Simulation summary

r2SCAN+U+rVV10 gives Fe<sub>2</sub>AsI<sub>8</sub> (Cm) a computed direct gap E<sub>g</sub>^dir of 1.14 eV and a computed electronic band gap E<sub>g</sub> with SOC included of 0.87 eV.
r2SCAN+rVV10 predicts that Rb3Pr2SmSe6 (C2/m) (remark: 4f levels left out) has a computed direct gap E<sub>g</sub>^dir of 2.54 eV.
HSE06 gives RbSrPdF<sub>6</sub> (Imma) a computed direct gap E<sub>g</sub>^dir of 3.33 eV.
HSE06 predicts that CaN<sub>2</sub>Cl<sub>2</sub> (C2/m) has a computed direct gap E<sub>g</sub>^dir of 7.45 eV and a computed electronic band gap E<sub>g</sub> with SOC included of 7.20 eV.
r2SCAN+rVV10 gives RbNaIn<sub>2</sub>Br<sub>6</sub> (R3) a computed direct gap E<sub>g</sub>^dir of 1.91 eV.
In the lab, TiO2 (I41/amd) shows a smallest direct gap of 3.5 eV (anatase). GW (G₀W₀@r2SCAN) predicts that anatase titanium(IV) oxide (I4<sub>1</sub>/amd) has a computed direct gap E<sub>g</sub>^dir of 4.08 eV, a renormalisation factor Z at the valence-band maximum of 0.72 and a renormalisation factor Z at the conduction-band minimum of 0.74.
HSE06 gives C<sub>9</sub>H<sub>12</sub>Br<sub>2</sub>CuN<sub>4</sub>O<sub>3</sub> (P-1) a computed direct gap E<sub>g</sub>^dir of 2.68 eV.
When SbO2 (Pna21) is measured, the band gap is 3.26 eV (powder, UV-vis absorption at room temperature). HSE06 predicts that beta-antimony dioxide has a computed direct gap E<sub>g</sub>^dir of 3.57 eV, a computed electronic band gap E<sub>g</sub> with SOC included of 3.50 eV and a computed lowest direct energy gap with spin–orbit effects of 3.57 eV.